{"compound": "Mg3Hg5S5Te3", "space_group": "P3m1, trigonal", "method": "PET-OMat-S (machine-learned potential)", "ΔEf [eV per atom]": -0.5}
{"compound": "KHI2", "space_group": "I4/mcm", "method": "DFT (r2SCAN)", "ΔEf [eV per atom]": -1.0}
{"compound": "TaPd5", "space_group": "C2/m, monoclinic", "method": "r2SCAN+rVV10", "ΔEf [eV per atom]": -0.4}
{"compound": "PbMg2ZnSe4", "space_group": "Pm", "method": "PET-MAD-S 1.6 (machine-learned potential)", "ΔEf [eV per atom]": -1.0}
{"compound": "MgCd6Se6Te", "space_group": "R3m, rhombohedral", "method": "PET-OMat-S+D3(BJ) (machine-learned potential)", "ΔEf [eV per atom]": -0.6}
{"compound": "Ba2IrH5", "space_group": "I4mm, tetragonal", "method": "DFT (PBEsol)", "ΔEf [eV per atom]": -0.6}
{"compound": "CsKSb2O4", "space_group": "C2, monoclinic", "method": "AM05", "remark": "doubtful: it relaxed to a cell whose proportions differ from the given one's by over 8%", "ΔEf [eV per atom]": -1.5}
{"compound": "AlGa5N6", "space_group": "R3, rhombohedral", "method": "DFT-LDA", "ΔEf [eV per atom]": -0.9}
{"compound": "CaAu2In2", "space_group": "I4/mmm, tetragonal", "method": "optB86b-vdW", "remark": "doubtful: it includes the strain energy of another functional's geometry", "ΔEf [eV per atom]": -0.5}
{"compound": "HfPtPd2", "space_group": "P4/mmm, tetragonal", "method": "MACE-MPA-0 (machine-learned potential)", "ΔEf [eV per atom]": -1.0}
{"compound": "Sc2FeCuCo4C2", "space_group": "I4/mmm", "method": "DFT-LDA", "remark": "doubtful: it includes the strain energy of another functional's geometry", "ΔEf [eV per atom]": -0.3}
{"compound": "HfTaB4", "space_group": "Pmmm, orthorhombic", "method": "DFT (PBEsol)", "ΔEf [eV per atom]": -0.9}
{"compound": "LaAuZn2Ga", "space_group": "I-4m2", "method": "DFT (PBEsol)", "ΔEf [eV per atom]": -0.5}
{"compound": "NbIn2", "space_group": "P4/mmm", "method": "hybrid DFT (HSE06)", "ΔEf [eV per atom]": -0.1}
{"compound": "PbMgSnS3", "space_group": "Imm2", "method": "hybrid DFT (HSE06)", "ΔEf [eV per atom]": -0.8}
{"compound": "HgAsAlSeTe3", "space_group": "P1, triclinic", "method": "hybrid DFT (HSE06)", "ΔEf [eV per atom]": -0.3}
{"compound": "ordered Ba0.25Sr0.75Cl2", "space_group": "Pm-3m, cubic", "method": "DFT (r2SCAN)", "ΔEf [eV per atom]": -2.9}
{"compound": "Ca4Sn2Te7Se", "space_group": "Pm, monoclinic", "method": "hybrid DFT (HSE06)", "ΔEf [eV per atom]": -1.1}
{"compound": "Ag2Bi2SeTe3", "space_group": "C2/m, monoclinic", "method": "AM05", "remark": "doubtful: it includes the strain energy of another functional's geometry", "ΔEf [eV per atom]": -0.1}
{"compound": "Ru2TiCN2", "space_group": "I4/mmm", "method": "DFT (PBEsol)", "ΔEf [eV per atom]": 0.0}
{"compound": "Pt3Mg", "space_group": "Pm-3m", "method": "RPA@r2SCAN", "ΔEf [eV per atom]": -0.6, "measured": "formation enthalpy -178 kJ/mol (powder, 298 K, solution calorimetry in tin)"}
{"compound": "Sc6Cu4AlIn", "space_group": "I4/mmm, tetragonal", "method": "AM05", "ΔEf [eV per atom]": -0.3}
{"compound": "ZrSi5N8", "space_group": "F-43m, cubic", "method": "DFT (r2SCAN)", "ΔEf [eV per atom]": -1.0}
{"compound": "Ca2Zn4S2TeSe3", "space_group": "C2", "method": "DFT (PBEsol)", "ΔEf [eV per atom]": -1.0}